Simulation summary

When CoO (Fm-3m) is measured, the ordered moment is 3.864 μB (for Co, 100 K, neutron powder diffraction). At the DFT-PBEsol level, CoO (I-4m2) shows a largest local spin magnetic moment μ_spin of 1.941 μ_B.

According to DFT-PBEsol, AgO (P42/mmc) (-0.75% (001) biaxial strain) (remark: without LO-TO splitting) has an ω_max(Γ) of 480 cm-1.